{"compound": "Ba2GdCl7", "space_group": "P21/c, #14", "method": "r2SCAN+rVV10", "bandgap pressure coefficient αP [meV/GPa]": 26.8, "calculated dE_g/d ln V [eV]": -0.94, "calculated derivative of the smallest direct gap with respect to ln V [eV]": -0.85, "logarithmic volume derivative of the magnetic moment": 0.00, "bulk modulus −V(∂P/∂V) [GPa]": 35.2}
{"compound": "melilite-type Sr2CuSi2O7", "method": "r²SCAN", "bandgap pressure coefficient αP [meV/GPa]": -6.6, "calculated dE_g/d ln V [eV]": 0.63, "calculated derivative of the smallest direct gap with respect to ln V [eV]": 0.83, "logarithmic volume derivative of the magnetic moment": 0.02, "bulk modulus −V(∂P/∂V) [GPa]": 95.6}
{"compound": "Ba2Ag(BO3)2", "space_group": "C2/m, #12", "method": "r²SCAN", "bandgap pressure coefficient αP [meV/GPa]": 16.2, "calculated dE_g/d ln V [eV]": -0.95, "calculated derivative of the smallest direct gap with respect to ln V [eV]": -0.75, "logarithmic volume derivative of the magnetic moment": -0.52, "bulk modulus −V(∂P/∂V) [GPa]": 58.3}
{"compound": "ZnNiVO4", "space_group": "C2221, #20", "method": "r2SCAN+U", "bandgap pressure coefficient αP [meV/GPa]": -7.8, "calculated dE_g/d ln V [eV]": 1.45, "calculated derivative of the smallest direct gap with respect to ln V [eV]": 1.38, "logarithmic volume derivative of the magnetic moment": 0.12, "bulk modulus −V(∂P/∂V) [GPa]": 186}
{"compound": "Nb2Ir2InSb", "space_group": "I-42d", "method": "r²SCAN", "bandgap pressure coefficient αP [meV/GPa]": -1.2, "calculated dE_g/d ln V [eV]": 0.21, "calculated derivative of the smallest direct gap with respect to ln V [eV]": 0.21, "bulk modulus −V(∂P/∂V) [GPa]": 184}
{"compound": "ordered Cs0.5K0.5ClO4", "space_group": "R-3m, #166", "method": "r²SCAN", "bandgap pressure coefficient αP [meV/GPa]": 168, "calculated dE_g/d ln V [eV]": -2.71, "calculated derivative of the smallest direct gap with respect to ln V [eV]": -2.71, "bulk modulus −V(∂P/∂V) [GPa]": 16.1}
{"compound": "delafossite PrCuO2", "method": "r²SCAN", "remark": "4f levels left out", "bandgap pressure coefficient αP [meV/GPa]": 4.1, "calculated dE_g/d ln V [eV]": -0.46, "calculated derivative of the smallest direct gap with respect to ln V [eV]": -0.32, "bulk modulus −V(∂P/∂V) [GPa]": 112}
{"compound": "BaGeV2O8", "space_group": "C2/m, #12", "method": "r²SCAN", "bandgap pressure coefficient αP [meV/GPa]": 32.0, "calculated dE_g/d ln V [eV]": -1.60, "bulk modulus −V(∂P/∂V) [GPa]": 49.9}
{"compound": "tungsten bronze K2LaNb5O15", "method": "r²SCAN", "bandgap pressure coefficient αP [meV/GPa]": 14.0, "calculated dE_g/d ln V [eV]": -2.34, "calculated derivative of the smallest direct gap with respect to ln V [eV]": -1.70, "bulk modulus −V(∂P/∂V) [GPa]": 167}
{"compound": "C2H2N4O3", "space_group": "P21/c, #14", "method": "r2SCAN+rVV10", "bandgap pressure coefficient αP [meV/GPa]": -47.4, "calculated dE_g/d ln V [eV]": 0.97, "calculated derivative of the smallest direct gap with respect to ln V [eV]": 1.12, "bulk modulus −V(∂P/∂V) [GPa]": 20.5}
{"compound": "MnSe", "space_group": "P63mc, #186", "method": "r²SCAN", "bandgap pressure coefficient αP [meV/GPa]": -37.3, "calculated dE_g/d ln V [eV]": 1.94, "calculated derivative of the smallest direct gap with respect to ln V [eV]": 1.81, "logarithmic volume derivative of the magnetic moment": 0.20, "bulk modulus −V(∂P/∂V) [GPa]": 52.1}
{"compound": "NaBiMnCl6", "space_group": "P-31c, #163", "method": "r2SCAN+U+rVV10", "bandgap pressure coefficient αP [meV/GPa]": -11.8, "calculated dE_g/d ln V [eV]": 0.29, "calculated derivative of the smallest direct gap with respect to ln V [eV]": 0.29, "logarithmic volume derivative of the magnetic moment": 0.01, "bulk modulus −V(∂P/∂V) [GPa]": 24.7}
{"compound": "C4H9NaO7", "space_group": "P-1, #2", "method": "r2SCAN+rVV10", "bandgap pressure coefficient αP [meV/GPa]": -38.7, "calculated dE_g/d ln V [eV]": 0.75, "calculated derivative of the smallest direct gap with respect to ln V [eV]": 0.89, "bulk modulus −V(∂P/∂V) [GPa]": 19.3}
{"compound": "Ca2MgSbAs", "space_group": "Cmc21, #36", "method": "r2SCAN+rVV10", "bandgap pressure coefficient αP [meV/GPa]": -24.5, "calculated dE_g/d ln V [eV]": 1.07, "calculated derivative of the smallest direct gap with respect to ln V [eV]": 0.68, "bulk modulus −V(∂P/∂V) [GPa]": 43.5}
{"compound": "CsHo2Ag3Te5", "space_group": "Cmcm", "method": "r2SCAN+rVV10", "remark": "4f levels left out", "bandgap pressure coefficient αP [meV/GPa]": -75.3, "calculated dE_g/d ln V [eV]": 2.95, "calculated derivative of the smallest direct gap with respect to ln V [eV]": 2.31, "bulk modulus −V(∂P/∂V) [GPa]": 39.1}
{"compound": "SnWO4", "space_group": "Pnna", "method": "r²SCAN", "bandgap pressure coefficient αP [meV/GPa]": -105, "calculated dE_g/d ln V [eV]": 8.63, "calculated derivative of the smallest direct gap with respect to ln V [eV]": 7.23, "bulk modulus −V(∂P/∂V) [GPa]": 82.3, "experimental value": "bulk modulus 73.6 GPa (synchrotron powder XRD in a diamond-anvil cell)"}
{"compound": "Ba2RuOF6", "space_group": "Cc, #9", "method": "r²SCAN", "bandgap pressure coefficient αP [meV/GPa]": 13.2, "calculated dE_g/d ln V [eV]": -0.81, "calculated derivative of the smallest direct gap with respect to ln V [eV]": -0.77, "bulk modulus −V(∂P/∂V) [GPa]": 61.4}
{"compound": "C6H5N3", "space_group": "P21/m", "method": "r2SCAN+rVV10", "bandgap pressure coefficient αP [meV/GPa]": -1.3, "calculated dE_g/d ln V [eV]": 0.02, "calculated derivative of the smallest direct gap with respect to ln V [eV]": 0.43, "bulk modulus −V(∂P/∂V) [GPa]": 12.9}
{"compound": "Cs2SeI4", "space_group": "I4/mmm", "method": "r2SCAN+rVV10", "bandgap pressure coefficient αP [meV/GPa]": -113, "calculated dE_g/d ln V [eV]": 1.09, "calculated derivative of the smallest direct gap with respect to ln V [eV]": 0.75, "bulk modulus −V(∂P/∂V) [GPa]": 9.6}
{"compound": "La5Si3O13", "space_group": "P63/m", "method": "r²SCAN", "bandgap pressure coefficient αP [meV/GPa]": -0.4, "calculated dE_g/d ln V [eV]": 0.05, "calculated derivative of the smallest direct gap with respect to ln V [eV]": -0.27, "bulk modulus −V(∂P/∂V) [GPa]": 126}
{"compound": "V2O4F", "space_group": "Cc, #9", "method": "r2SCAN+U", "bandgap pressure coefficient αP [meV/GPa]": -14.4, "calculated dE_g/d ln V [eV]": 0.60, "calculated derivative of the smallest direct gap with respect to ln V [eV]": 0.89, "logarithmic volume derivative of the magnetic moment": 0.25, "bulk modulus −V(∂P/∂V) [GPa]": 41.8}
{"compound": "CaIn2O4", "space_group": "Cmcm, #63", "method": "r²SCAN", "bandgap pressure coefficient αP [meV/GPa]": 34.3, "calculated dE_g/d ln V [eV]": -5.28, "calculated derivative of the smallest direct gap with respect to ln V [eV]": -5.80, "bulk modulus −V(∂P/∂V) [GPa]": 154}
{"compound": "GdFe(CN)6·4H2O", "space_group": "Cmcm, #63", "method": "r2SCAN+rVV10", "bandgap pressure coefficient αP [meV/GPa]": -48.4, "calculated dE_g/d ln V [eV]": 1.83, "calculated derivative of the smallest direct gap with respect to ln V [eV]": 2.35, "logarithmic volume derivative of the magnetic moment": 0.01, "bulk modulus −V(∂P/∂V) [GPa]": 37.7}
{"compound": "MgFeF5", "space_group": "P21/c, #14", "method": "r2SCAN+U", "bandgap pressure coefficient αP [meV/GPa]": -12.8, "calculated dE_g/d ln V [eV]": 0.78, "calculated derivative of the smallest direct gap with respect to ln V [eV]": 0.56, "logarithmic volume derivative of the magnetic moment": 0.00, "bulk modulus −V(∂P/∂V) [GPa]": 61.3}
{"compound": "Ca2MgAs2", "space_group": "Cmc21, #36", "method": "r2SCAN+rVV10", "bandgap pressure coefficient αP [meV/GPa]": -73.3, "calculated dE_g/d ln V [eV]": 3.40, "calculated derivative of the smallest direct gap with respect to ln V [eV]": 2.80, "bulk modulus −V(∂P/∂V) [GPa]": 46.4}
{"compound": "Cu(C4H4N2)(SCN)", "space_group": "P21", "method": "r2SCAN+rVV10", "bandgap pressure coefficient αP [meV/GPa]": -33.0, "calculated dE_g/d ln V [eV]": 0.61, "calculated derivative of the smallest direct gap with respect to ln V [eV]": 0.63, "bulk modulus −V(∂P/∂V) [GPa]": 18.6}
{"compound": "CaCuP2O7", "space_group": "P21/c", "method": "r²SCAN", "bandgap pressure coefficient αP [meV/GPa]": -0.8, "calculated dE_g/d ln V [eV]": 0.06, "calculated derivative of the smallest direct gap with respect to ln V [eV]": -0.07, "logarithmic volume derivative of the magnetic moment": 0.01, "bulk modulus −V(∂P/∂V) [GPa]": 72.2}
{"compound": "molybdenite (MoS2)", "space_group": "P63/mmc, #194", "method": "r2SCAN+rVV10", "bandgap pressure coefficient αP [meV/GPa]": -99.3, "calculated dE_g/d ln V [eV]": 3.99, "calculated derivative of the smallest direct gap with respect to ln V [eV]": -0.66, "bulk modulus −V(∂P/∂V) [GPa]": 40.2, "experimental value": "bulk modulus 53.4 GPa; MoS2 (phase not stated): pressure slope of the gap 23.8 meV/GPa (monolayer, 298 K, photoluminescence peak shift, free-standing, direct)"}
{"compound": "CsLi2(NH2)3", "space_group": "Cmcm, #63", "method": "r2SCAN+rVV10", "bandgap pressure coefficient αP [meV/GPa]": 144, "calculated dE_g/d ln V [eV]": -3.37, "calculated derivative of the smallest direct gap with respect to ln V [eV]": -3.37, "bulk modulus −V(∂P/∂V) [GPa]": 23.4}
{"compound": "SrNb2O6", "space_group": "C2/m, #12", "method": "r²SCAN", "bandgap pressure coefficient αP [meV/GPa]": -1.4, "calculated dE_g/d ln V [eV]": 0.13, "calculated derivative of the smallest direct gap with respect to ln V [eV]": 0.13, "bulk modulus −V(∂P/∂V) [GPa]": 92.9}
{"compound": "CaZrO3", "space_group": "R-3c, #167", "method": "r²SCAN", "bandgap pressure coefficient αP [meV/GPa]": 3.8, "calculated dE_g/d ln V [eV]": -0.62, "calculated derivative of the smallest direct gap with respect to ln V [eV]": -0.62, "bulk modulus −V(∂P/∂V) [GPa]": 164, "experimental value": "CaZrO3 (Pnma): bulk modulus 154 GPa (high-pressure diffraction)"}
{"compound": "orthorhombic EuF3", "method": "r²SCAN", "bandgap pressure coefficient αP [meV/GPa]": -2.4, "calculated dE_g/d ln V [eV]": 0.29, "calculated derivative of the smallest direct gap with respect to ln V [eV]": 0.02, "logarithmic volume derivative of the magnetic moment": 0.04, "bulk modulus −V(∂P/∂V) [GPa]": 119}